Task: estimate the Boltzmann equation in r2SCAN result for Y6MnSi2S14 (P3) (remark: without scattering by spins).
Answer: ratio of the lattice thermal conductivity in r2SCAN at 300 K in the best direction to that in the worst 1.14, lattice thermal conductivity in r2SCAN at 300 K in the worst direction 1.87 W/(m K) and mean lattice thermal conductivity at 300 K by the Boltzmann equation in r2SCAN 1.96 W/(m K)

Task: estimate the G0W0@r2SCAN, with spin-orbit coupling where it matters, at 300 K result for LiBS2 (I-42d) (start: r²SCAN, carriers: holes).
Answer: density-of-states mass of the holes by G0W0 0.51 mₑ

Task: estimate the HSE result for Sr3GaN3 (P63/m).
Answer: theoretical least direct gap 1.55 eV, density 4.65 g/cm³ and energy above competing phases -21 meV/atom
Experimentally, it has a density of 4.616 g/cm³ (hexagonal, 235 K, calculated from X-ray cell).

Q: What does HSE give for MgZn7Se8 (F-43m)?
A: The theoretical band gap is 2.42 eV.

Q: What does r²SCAN give for HfCuSi(013) surface (Pnma)?
A: The work function is 4.20 eV.

Task: estimate the r²SCAN result for CaCo2Si2 (I4/mmm).
Answer: least Grüneisen parameter of a zone-centre line above 50 cm⁻¹ 0.85, highest zone-centre line's Grüneisen parameter 1.12, highest zone-centre line's slope with pressure 3.84 cm⁻¹ per GPa, highest vibration at Γ, without the longitudinal shift 401 cm⁻¹, highest Raman-active line's slope with pressure 3.84 cm⁻¹ per GPa and bulk modulus under hydrostatic pressure 117 GPa

Task: estimate the HSE result for Y2(CN2)3 (R-3c).
Answer: lattice thermal conductivity in its best direction at 300 K by the Boltzmann equation in HSE06 4.74 W/(m K)

Q: What does r²SCAN give for hexagonal Pt2Si?
A: The volume is 14.6 Å³ per atom.
Experimentally, Pt2Si (I4/mmm) has a volume of 15.49 Å³/atom (diffraction).